Calculated properties

With HSE06, we obtain for trigonal ordered Sn0.25Si0.75 (space group No. 156) (1 GPa) a theoretical band gap of 0.47 eV.
With HSE06+BSE, we obtain for trigonal Mg4SiGeO8 (space group No. 156) a ground-state direct-exciton binding energy of 0.787 eV and a refractive index at 589 nm including excitonic effects of 1.764.
Calculations on orthorhombic ZrGeSiN4 (space group No. 74) with vdW-DF-cx yield a theoretical Eg (direct) of 0.498 eV.
With HSE12s, we obtain for tetragonal Au2AgZn (space group No. 123) an electronic DOS in a window of about ±0.2 eV centered on the Fermi energy of 0.235 states/eV per atom and an average Fermi velocity of 12.80 10⁵ m/s.
Calculations on trigonal NaInSnF6 (space group No. 149) with r2SCAN yield a harmonic average of the effective mass of holes over crystal directions of 1.551 m₀.
With HSE06, we obtain for trigonal In2AlP2As (space group No. 164) (remark: doubtful: it includes the strain energy of another functional's geometry) an enthalpy of formation of -0.12 eV/atom.
With PBEsol, we obtain for rhombohedral Ti2CoAl3 (space group No. 166) (4 GPa) a theoretical band gap of 0.00 eV.
With rev-vdW-DF2, we obtain for BaPdCuGa (space group R3m) (-1.5% biaxial strain in the (0001) plane) (remark: doubtful) an E_strain of 4.833 meV atom⁻¹.
With r²SCAN+SOC, we obtain for trigonal SrZrPt2Zn2 (space group No. 164) a volume of 20.6 Å³ per atom.
With PET-OMat-S+D3(BJ) (machine-learned potential), we obtain for monoclinic Rb2BaThSe4 (space group No. 10) an enthalpy of formation of -1.69 eV/atom.
Calculations on tetragonal Mg4AuAl (space group No. 97) with HSE06 yield a lowest zone-centre optic mode frequency (negative when imaginary) of 93.24 1/cm.
With PBEsol, we obtain for tetragonal CoPt4 (space group No. 87) a volume of 14.3 Å³ per atom.
Calculations on MgS (space group P63mc) with r2SCAN (remark: without LO-TO splitting) yield a highest phonon wavenumber at q = 0 (without LO–TO splitting) of 431 1/cm. Experiment gives MgS (Fm-3m) a highest zone-centre phonon of 240 cm⁻¹ (infrared spectroscopy).
Calculations on orthorhombic InBiS3 (space group No. 36) with rVV10 (remark: doubtful) yield a harmonic average of the effective mass of holes over crystal directions of 0.831 m₀.
Calculations on orthorhombic ordered AlP0.8As0.2 (space group No. 44) with r2SCAN yield a lowest zone-centre optic mode frequency (negative when imaginary) of 96.14 1/cm, a Tr(κL)/3 at 300 K of 49.08 W/m·K and a direction-averaged lattice contribution to the thermal conductivity at 300 K with every element isotopically pure of 49.08 W/m·K.
Calculations on orthorhombic Sr2MgAs2 (space group No. 36) with PBEsol (remark: doubtful) yield a low-frequency dielectric constant of 15.6.
Calculations on hexagonal NbSi2 with PBEsol yield a ρab (phonon-limited, 300 K) of 41.38 μΩ-cm, a phonon-limited resistivity along the c axis at 300 K of 22.41 μΩ-cm, an electron-phonon coupling strength λ of 0.354 and a mean free path of electrons at 300 K of 7.352 nm. Experimentally, it has a resistivity of 39.2 μΩ cm (CrSi2 type, single crystal, in the basal plane, 298 K) and a resistivity of 22.01 μΩ cm (single crystal, along c, 293 K).
With r²SCANh+SOC, we obtain for tetragonal LaTaO4 (space group No. 88) (+3.6% (001) biaxial strain, out-of-plane dimension fixed) a theoretical band gap of 6.02 eV.
Calculations on monoclinic Ac2Lu2Te5S (space group No. 8) with BEEF-vdW yield a lowest zone-centre optic mode frequency (negative when imaginary) of 34.94 1/cm.
With r²SCAN+D3(BJ)-ATM, we obtain for triclinic Y3CuS6 (space group No. 2) an enthalpy of formation of -1.85 eV/atom.
With HISS, we obtain for BaTiMnAs2O (space group Pmmm) a net magnetization of 0.80 μB/atom.
Calculations on trigonal Nb2Os (space group No. 164) with HSE06 yield an electronic DOS in a window of about ±0.2 eV centered on the Fermi energy of 0.291 states/eV per atom.
With r²SCAN+rVV10, we obtain for monoclinic BiSb3SeTe5 (space group No. 8) a lowest zone-centre optic mode frequency (negative when imaginary) of 34.87 1/cm.
With PBEsol, we obtain for tetragonal ScRhNi2 (space group No. 123) an enthalpy of formation of -0.47 eV/atom.
Calculations on tetragonal PbGe7 (space group No. 121) with optPBE-vdW (remark: doubtful: it includes the strain energy of another functional's geometry) yield an enthalpy of formation of 0.11 eV/atom.
With r2SCAN, we obtain for tetragonal ZrNbSe4 (space group No. 119) (-1% [001] uniaxial strain) an E_strain of 0.418 meV atom⁻¹ and a uniaxial stress σ (positive in tension) of -0.654 GPa.
Calculations on tetragonal TaNb2Mo5 (space group No. 139) with PET-OMat-S (machine-learned potential) yield an enthalpy of formation of -0.11 eV/atom.
Calculations on MgCdSnS3 (space group P3m1) with PBEsol (remark: doubtful) yield a mean clamped-ion dielectric constant of 11.14 and an orientationally averaged refractive index in the long-wavelength limit of 3.338.
Calculations on trigonal KYSe2 (space group No. 164) with HSE06 yield a theoretical band gap of 2.92 eV.
Calculations on tetragonal Al4NP2Sb (space group No. 115) with HSE03 (remark: without LO-TO splitting) yield a highest phonon wavenumber at q = 0 (without LO–TO splitting) of 502 1/cm.
Calculations on rhombohedral InGa4PAs4 (space group No. 160) with r2SCAN (remark: without LO-TO splitting) yield a highest phonon wavenumber at q = 0 (without LO–TO splitting) of 337 1/cm.
With rev-vdW-DF2, we obtain for monoclinic Cs5H3F2 (space group No. 12) (remark: doubtful) a harmonic average of the effective mass of holes over crystal directions of 0.458 m₀.